DFT results

## CI3F (space group Pnma), at 6 GPa
LDA results
computed smallest direct gap: 1.620 eV

## rhombohedral KErO₂ (space group R3̄m, no. 166)
vdW-DF2 results
remark: doubtful: the run may have ended in a false, metastable or unconverged electronic or spin state
density of states within about 0.2 eV of the Fermi level: 1.724 states/eV per atom
mean Fermi velocity: 0.232 10⁵ m/s
spin polarisation near the Fermi level: -100 %

## hexagonal titanium monoselenide (TiSe) (space group P6̄m2, no. 187)
PBEsol results
formation energy: -1.3 eV per atom
experiment: TiSe (phase not stated): formation enthalpy -1.15 eV/atom (298.15 K, provisional value, uncertainty 42 kJ/mol, phase homogeneity range uncertain, calorimetry)

## rhombohedral ordered Sr₀.₅Ca₀.₅O (space group R3̄m, no. 166)
r2SCAN+D3(BJ) results
computed band gap: 3.9 eV

## HfTaNb4B8 (space group C2/m), +2.25% biaxial strain in the (001) plane, other dimensions held
PET-MAD-S 1.6 (machine-learned potential) results
energy relative to the unstrained cell: 19.05 meV/atom
mean in-plane stress, positive in tension: 12.46 GPa

## MgSc2Fe (space group P4/mmm)
HSE12s results
remark: doubtful: differences from other cells or methods may come from unequal k-meshes, smearings or other settings
shear modulus (Hill average): 62.92 GPa
Young's modulus (Hill average): 146.4 GPa
elastic constant C11: 185.4 GPa
elastic constant C12: 12.98 GPa
elastic constant C13: 42.43 GPa
elastic constant C33: 100.0 GPa

## monoclinic AuAgS₄ (space group P2/c, no. 13), +3% equibiaxial strain in (001), other strain components zero
PET-OMat-S (machine-learned potential) results
energy relative to the unstrained cell: 8.053 meV/atom
mean in-plane stress, positive in tension: 1.830 GPa

## orthorhombic CoNi₃Al₄ (space group Pmmm, no. 47), under biaxial strain of +1% in the (100) plane
r²SCAN results
lattice constant a: 2.789 Å
lattice constant b: 4.096 Å
lattice constant c: 8.202 Å
density: 6.077 g/cm³
mean distance to the nearest neighbour: 2.468 Å
shortest distance from Al to its first shell of neighbours: 2.461 Å

## orthorhombic tantala (Ta₂O₅) (space group Cmmm, no. 65), initial structure: P2/m
PBEsol results
static dielectric constant: 113
experiment: Ta2O5 (amorphous): static permittivity 25

## monoclinic Sn₂H₂Cl₄ (space group P2₁/c, no. 14), at p = 1 GPa
HSE06+BSE results
binding energy of the lowest direct exciton: 0.738 eV
energy of the lowest bright exciton: 3.605 eV
refractive index at 589 nm with excitons: 2.168

## cubic carbon disulphide (CS₂) (space group Pa3̄, no. 205), at p = 1.5 GPa
r2SCAN0 results
computed band gap: 4.7 eV

## monoclinic TiNi₅ (space group C2/m, no. 12)
r2SCAN-L results
density of states within about 0.2 eV of the Fermi level: 1.042 states/eV per atom

## MnFe2Co2 (space group Fmm2), +2.25% shear strain between [010] and [001]
PBEsol results
magnetic moment: 1.9 μB per atom

## trigonal Ga₆NP₄As (space group P3m1, no. 156)
optPBE-vdW results
formation energy: -0.3 eV per atom

## RhCu5 (space group C2/m)
r²SCAN results
volume: 12 Å³ per atom

## WMo2VSe8 (space group P3m1)
r2SCAN+D3(BJ) results
volume: 20 Å³ per atom

## InGa4P3Sb2 (space group Imm2)
HSE06 results
volume: 25 Å³ per atom

## rhombohedral Na₂MgCuF₆ (space group R3, no. 146)
r²SCAN results
largest spin moment on one atom: 0.825 μB

## tetragonal Ag₇Ni₂ (space group I4/mmm, no. 139), initial space group: Immm
PBEsol results
remark: doubtful
spin polarisation near the Fermi level: -44.60 %

## Ta2Se3 (space group P21/m), -0.75% biaxial strain in the (100) plane
AM05 results
computed band gap: 0.0 eV

## monoclinic Ca₂HgO₂I₂ (space group C2/m, no. 12)
SevenNet-0 (machine-learned potential) results
volume: 26 Å³ per atom

## triclinic C₄H₈N₁₀O₈ (space group P1̄, no. 2), at p = 2 GPa
rVV10 results
remark: doubtful
electron effective mass: 4.22 electron masses

## tetragonal MoAl₈ (space group I4/mmm, no. 139)
r²SCAN results
density: 3.684 g/cm³
mean distance to the nearest neighbour: 2.725 Å
lattice constant a: 8.706 Å
lattice constant c: 3.709 Å
mean distance from the Mo site to its 12 nearest neighbours: 2.759 Å

## orthorhombic Sn₂Pb₂GeSTe₄ (space group Imm2, no. 44)
HSE06@PBE results
computed band gap: 0.8 eV

## tetragonal ordered Ta₀.₅Nb₀.₅W₃ (space group P4/mmm, no. 123), under biaxial strain of +3% in the (001) plane
r²SCAN results
lattice constant a: 4.663 Å
lattice constant c: 6.254 Å
density: 16.82 g/cm³
mean distance to the nearest neighbour: 2.807 Å
shortest distance from W to its first shell of neighbours: 2.806 Å
longest distance from W to its first shell of neighbours: 2.808 Å

## cubic boron nitride (BN) (space group F4̄3m, no. 216)
LDA results
remark: without LO-TO splitting
highest zone-center phonon: 1068 cm⁻¹
experiment: highest zone-centre phonon 1056 cm⁻¹ (zinc blende (cubic), Raman scattering)

## tetragonal ordered CuGa₀.₅Al₀.₅S₂ (space group I4̄, no. 82), +1.5% axial strain in the [110] direction
HSE06 results
volume: 19 Å³ per atom

## monoclinic Zr₂TaS₆ (space group C2/m, no. 12)
HSE06 results
remark: doubtful: it includes the strain energy of another functional's geometry
formation energy: -1.5 eV per atom

## Nb6Cr2Sn (space group Imm2)
PBEsol results
volume: 16 Å³ per atom

## tetragonal Nb₂TaVSi₄Sb₄ (space group I4mm, no. 107)
PBEsol+DMFT results
computed band gap: 0.0 eV

## Ti₂AlN MAX phase, +1.6% axial strain in the [0001] direction
r²SCAN results
computed band gap: 0.0 eV
experiment: unstrained Ti2AlN (MAX phase, P63/mmc): band gap 0 eV (a metal, no gap)

## Nb2Fe3Ni (space group R-3m), spins up-up-down
r²SCAN results
magnetic moment: 0.3 μB per atom